Compound	Symmetry	Case	Theory	Atomic volume [Å^3/atom]	measured
tausonite (strontium titanate)	-	-0.5% biaxial strain in the (001) plane	DFT-PBE	12	unstrained SrTiO3 (Pm-3m): volume 11.85 Å³/atom (diffraction)
wurtzite indium arsenide	-	-	DFT (r2SCAN)	29	InAs (F-43m): volume 27.79 Å³/atom (diffraction)
Cd3ZnTe2Se2	Amm2, orthorhombic	-	DFT (r2SCAN)	30	-
Ti4Sn2CN	P-3m1, trigonal	-	WC	15	-
potassium silver indium selenide (KAgIn2Se4)	I-4, tetragonal	-	SevenNet-l3i5 (machine-learned potential)	33	-
Ta3Nb3C2N4	Cm, monoclinic	-1% biaxial strain in the (001) plane	PET-OMat-S (machine-learned potential)	11	-
tantalum tungsten nitride (Ta5WN3)	Cm, monoclinic	-2% biaxial strain in the (100) plane	DFT-PBE	13	-
AlB3N4	C2/m, monoclinic	at 6 GPa	PBE+D3(BJ)	9	-
GaN	R-3m	-	MACE-MPA-0 (machine-learned potential)	13	GaN (P63mc): volume 11.52 Å³/atom (diffraction)
TiSiC2	P-6m2	-	DFT (LDA)	11	-
TiWS3Se	P3m1, trigonal	+1.5% biaxial strain in the (0001) plane	PBE+D3(BJ)	19	-
γ-silicon nitride	-	-	DFT-PBE	9	Si3N4 (P63/m): volume 10.39 Å³/atom (150 K, diffraction)
CdZnSeTe	R3m, rhombohedral	+1.6% biaxial strain in the (0001) plane	PET-MAD-S 1.6 (machine-learned potential)	29	-
InGaTe3	P63/mmc	-	PET-MAD-S 1.6 (machine-learned potential)	32	-
Ta-W-Ru-Co compound TaWRu2Co2	Imm2, orthorhombic	-	PET-OMat-S (machine-learned potential)	14	-
InTe	I4/mcm	+3% biaxial strain in the (001) plane	SevenNet-l3i5 (machine-learned potential)	35	unstrained InTe (Fm-3m): volume 29.22 Å³/atom (diffraction)
HfV4S5Se5	P3m1	-	PBE+D3(BJ)	19	-
tantalum vanadium silicide (TaVSi2)	R-3m, rhombohedral	-	MACE-MPA-0 (machine-learned potential)	15	-
ruthenium cobalt silicide (RuCoSi4)	R-3m, rhombohedral	at 3 GPa	DFT-PBEsol	13	-
Y3Sc2BN6	P3m1	-	DFT (r2SCAN)	12	-
ordered W0.5Mo0.5Si2	C2/m, monoclinic	+3% uniaxial strain along [001]	DFT-PBEsol	14	-
α-NaH2N	-	+3% uniaxial strain along [001]	DFT-PBEsol	11	unstrained NaH2N (Fddd): volume 11.79 Å³/atom (diffraction)
fluorite-type PtSn2	Fm-3m	-	rev-vdW-DF2	24	volume 22.19 Å³/atom (diffraction)
In3Al3P2As4	Cm, monoclinic	-0.8% biaxial strain in the (010) plane	PET-OMat-S (machine-learned potential)	25	-
Ge3Si2C	P3m1, trigonal	-1.5% biaxial strain in the (0001) plane	DFT-PBE	18	-
ZnGeAs2 (zinc germanium arsenide)	P-4m2, tetragonal	-	PET-MAD-S 1.6 (machine-learned potential)	23	ZnGeAs2 (I-42d): volume 22.40 Å³/atom (diffraction)
TiN (titanium nitride)	-	+2% biaxial strain in the (001) plane	GFN1-xTB (tight binding)	9	unstrained TiN (Fm-3m): volume 9.51 Å³/atom (diffraction)
HgZnSSe	R3m, rhombohedral	-	SevenNet-l3i5+D3(BJ) (machine-learned potential)	24	-
potassium lithium niobium oxide (KLiNb2O6)	R3, rhombohedral	-	SevenNet-0 (machine-learned potential)	13	-
BiSbSTe2	R3m, rhombohedral	-	SevenNet-0+D3(BJ) (machine-learned potential)	30	-
InAlSb2	P-4m2	-1.5% biaxial strain in the (001) plane	TPSS	32	-
Nb4AsP3	Cm	+1.6% biaxial strain in the (100) plane	PET-MAD-S 1.6 (machine-learned potential)	17	-